Calculated properties

NbF5 (niobium pentafluoride) in I4/m, #87 | PBE+D3(BJ) | volume 15.2 A^3/atom; vs measured: NbF5 (C2/m): volume 14.72 Å³/atom (diffraction)
NaNbS2 in P6_3/mmc, #194, ε_biax = -1.5% in the (10-10) plane | PBEsol | volume 17.2 A^3/atom; vs measured: unstrained NaNbS2 (P63/mmc): volume 17.81 Å³/atom (diffraction)
Pb2SnS2Se in Imm2, #44, ε_biax = +3% in the (001) plane | MACE-MPA-0 (machine-learned potential) | volume 28.5 A^3/atom
PdGeAs in F-43m | r²SCAN | volume 18.6 A^3/atom
ordered Hf0.6Ti0.4N in R-3m, #166, ε_biax = -1.6% in the (0001) plane | MACE-MPA-0 (machine-learned potential) | volume 10.7 A^3/atom
Eu2GaAl2Ge4 in Cmce, #64 | PBE+U | volume 21.3 A^3/atom
ordered Mg0.25Cd0.125Zn0.625O in Cm, #8 | PBEsol | volume 12.4 A^3/atom
CdSnO3 (cadmium metastannate) in R32, #155 | PBEsol | volume 12.9 A^3/atom
Sc2Al3B3N8 in Pm, at 4 GPa | PBEsol | volume 9.2 A^3/atom
TeMoO6 in P4/mmm, #123 | MACE-MPA-0 (machine-learned potential) | volume 14.1 A^3/atom
NiCoIn in P6_3/mmc, #194 | PBEsol (remark: doubtful) | volume 13.4 A^3/atom
FeTeSe in Pmn21, +0.75% uniaxial strain along [010] | PBEsol | volume 18.2 A^3/atom
MnNi4Co5 in P3m1, #156 | PBEsol | volume 10.3 A^3/atom
HfTiVN3 in I4mm, #107, ε_biax = +1% in the (001) plane | MACE-MPA-0 (machine-learned potential) | volume 10.4 A^3/atom
monoclinic nickel tungstate | PBEsol (remark: not the ground state) | volume 10.4 A^3/atom; vs measured: volume 10.65 Å³/atom (diffraction)
LiV2O4 in P2/m, #10 | MACE-MPA-0 (machine-learned potential) | volume 11.1 A^3/atom; vs measured: LiV2O4 (Fd-3m): volume 10.00 Å³/atom (295 K, diffraction)
W3ReS8 in P-6m2 | PBE+D3(BJ) | volume 17.3 A^3/atom
Cs2PtC2 in P-3m1, #164 | LDA | volume 26.9 A^3/atom; vs measured: volume 28.71 Å³/atom (diffraction)
cubic barium zirconate in Pm-3m, #221 | PW91 | volume 15.2 A^3/atom; vs measured: volume 14.73 Å³/atom (diffraction)
rutile tin dioxide in P4_2/mnm, #136, ε_biax = -1.2% in the (110) plane | r2SCAN+D3(BJ) | volume 11.8 A^3/atom; vs measured: unstrained SnO2 (P42/mnm): volume 11.92 Å³/atom (diffraction)
Sn3ZnO4 in Pmm2 | MACE-MPA-0+D3(BJ) (machine-learned potential) | volume 18.0 A^3/atom
GePb6C in Pm, #6 | LDA | volume 26.2 A^3/atom
Cu7Al in P2/m, #10 | PBE | volume 12.3 A^3/atom
TaVO5 in P2_1/m, #11, +0.5% axial strain in the [100] direction | PET-OMat-S (machine-learned potential) | volume 13.4 A^3/atom; vs measured: unstrained TaVO5 (Pnma): volume 16.19 Å³/atom (diffraction)
LaSi2 (lanthanum disilicide) in P6/mmm, #191 | PBE | volume 21.7 A^3/atom
TaNbN in Cm, #8, ε_biax = +4.5% in the (001) plane | PBEsol | volume 13.8 A^3/atom
Ba2BiTaS6 in Fm-3m, #225, under 4 GPa | PBEsol | volume 24.7 A^3/atom
Li2AuSn in F-43m, at 3 GPa | optB88-vdW | volume 16.9 A^3/atom; vs measured: Li2AuSn (F-43m) at ambient pressure: volume 16.68 Å³/atom (diffraction)
NbZrV2Si4 in Pmm2, #25, under 12 GPa | PBEsol | volume 13.9 A^3/atom
Sr2NCl (strontium nitride chloride) in R-3m, #166 | PBE | volume 23.6 A^3/atom; vs measured: volume 22.81 Å³/atom (diffraction)
B2 nickel monoaluminide in Pm-3m, #221, ε_biax = +1.6% in the (110) plane | PET-MAD-S 1.6 (machine-learned potential) | volume 12.0 A^3/atom; vs measured: unstrained NiAl (Pm-3m): volume 11.96 Å³/atom (diffraction)
AlP (aluminum phosphide) in P6_3/mmc, #194, under a pressure of 2 GPa, starting symmetry P63/mmc | LDA | volume 21.1 A^3/atom